Computed values

Formula; Symmetry; Case; measured; Functional; Remark; Result
BaLaS₅Ti₂; P4/mmm; -; -; GGA-PBEsol; -; formation energy -1.81 eV atom⁻¹
CoGeO₃; Cmcm; -; -; vdW-DF-cx; not the ground state; magnetic moment per atom 0.60 μ_B/atom
B₂Co₃Sm; P6/mmm; [0001] axis strained uniaxially by -2.4%; unstrained B2Co3Sm (P6/mmm): volume = 11.29 Å³/atom (diffraction); PET-OMat-S (machine-learned potential); -; V/N 11.1 Å³/atom
Ga₆La₃ScTi₅; F222; -; -; r²SCAN; -; magnetic moment per atom 0.40 μ_B/atom
Bi₄Mg₂Pd₄TiZr; I4̄; -; -; SevenNet-l3i5 (machine-learned potential); without LO-TO splitting; ω_max(Γ) 191 cm-1
C13H11Br2N2Sb; Cm; -; volume = 12.23 Å³/atom (120 K, diffraction); GGA-PBEsol; -; V/N 13.2 Å³/atom
Fe10CoPd; C2/m; -1% uniaxial strain along [010]; -; HSE; -; magnetic moment per atom 2.59 μ_B/atom
CuGeV₂; Ama2; -; -; SevenNet-0 (machine-learned potential); -; formation energy -0.09 eV atom⁻¹
SSe₅W₃; Cm; -; -; GFN1-xTB (tight binding); doubtful: it relaxed to a cell whose proportions differ from the given one's by over 8%; direction-averaged hole mass m_h (harmonic mean) 0.696 mₑ
Al₄GaZn₃; R3̄m; sheared by +2.4% between the [11̄00] and [112̄0] axes; -; GGA-PBEsol; -; "density of electronic states g(E) within roughly 0.2 eV on either side of the Fermi level 0.345 states/eV per atom; total energy per atom referenced to zero strain 0.385 meV/atom; shear stress τ 0.424 GPa"
CoCu; P6̄m2; pressurized to 2 GPa; -; GGA-PBEsol; -; calculated electronic band gap 0.00 eV
ilmenite CdO₃Ti; R3̄; pressurized to 6 GPa; CdO3Ti (R-3) at ambient pressure: volume = 11.85 Å³/atom (diffraction); GGA-PBEsol; -; V/N 11.4 Å³/atom
Se₂TaTe₂Zr; P3̄m1; -; -; HSE06+D3(BJ); -; calculated electronic band gap 0.00 eV
Al₂CoCu₆Pt₃; Cm; -; -; r²SCAN; -; magnetic moment per atom 0.16 μ_B/atom
Ga₂LaMgNi₂; P3̄m1; (0001) in-plane biaxial strain of +2.4%; -; LDA; doubtful; total energy per atom referenced to zero strain 12.47 meV/atom
Ga7AlS8; P3m1; +2% biaxial strain in the (0001) plane, other dimensions held; -; HSE06+D3; -; calculated electronic band gap 2.22 eV
Al₆Ge₂Mn; P6̄2m; -; -; r²SCAN; -; V/N 15.8 Å³/atom
AgAuCl₄; C2/m; [001] axis strained uniaxially by +1.5%; -; HSE06+D3; -; "calculated minimum direct energy gap 2.239 eV; total energy per atom referenced to zero strain 0.190 meV/atom; uniaxial stress σ (positive in tension) 0.206 GPa"
perovskite O₃ScY; -; under uniaxial strain of +1.5% in the [100] direction, other dimensions fixed; O3ScY (phase not stated): band gap = 5.8 eV (film, co-sputtered on Ge); HSE; -; calculated electronic band gap 6.21 eV
CrN₅Ti₂Zr₂; Cm; magnetic ordering: UUD; -; LDA; -; magnetic moment per atom 0.06 μ_B/atom
wurtzite TeZn; -; (101̄0) in-plane biaxial strain of -0.8%; unstrained TeZn (phase not stated): electron mass = 0.122 m_e (3.5 K, cyclotron resonance); TASK; -; effective mass of electrons 0.18 mₑ
Cd₂HgS₂Te; I4̄m2; -; -; Stillinger-Weber (force field); without LO-TO splitting; ω_max(Γ) 354 cm-1
C₅Nb₂Si₂Ti; P3m1; in the ZrNb₂Si₂C₅ lattice; -; MS2; -; density of electronic states g(E) within roughly 0.2 eV on either side of the Fermi level 0.375 states/eV per atom
Nb2VMo; P4/mmm; -; -; HSE12s; without LO-TO splitting; ω_max(Γ) 274 cm-1
LuO₆Sc₂Y; P3̄m1; -; -; HLE16; -; calculated electronic band gap 3.72 eV
hexagonal Bi₂Ge₂Te₅; P3̄m1; (0001) in-plane biaxial strain of -1.6%; -; GGA-PBEsol; -; effective mass of electrons 0.16 mₑ
CaYZn2Ga2; P-3m1; -; -; HSE; -; calculated electronic band gap 0.00 eV
As₃Ga₄InP₂; Imm2; [010] axis strained uniaxially by -1%; -; HSE; -; calculated electronic band gap 1.45 eV
BaCd₃Mg₂; P4/mmm; -; -; HSE; -; formation energy -0.16 eV atom⁻¹
In3Ga4P6As; R3m; -; -; PET-OMAD-S (machine-learned potential); -; bulk modulus 69 GPa
S₃Zr; Cmcm; pressurized to 4.5 GPa; S3Zr (monoclinic, P21/m) at ambient pressure: density = 3.66 g/cm³ (298 K); HSE06+D3; -; "cell length a 4.990 Å; length of lattice vector b 17.44 Å; lattice constant c 3.569 Å; crystal density 4.007 g/cm³; average nearest-neighbour interatomic distance 2.313 Å; min. Zr–1NN distance 2.572 Å"
PdCu; R-3m; at 9 GPa; -; BLYP; -; "density of electronic states g(E) within roughly 0.2 eV on either side of the Fermi level 0.480 states/eV per atom; average band velocity magnitude at E_F 6.104 10⁵ m/s"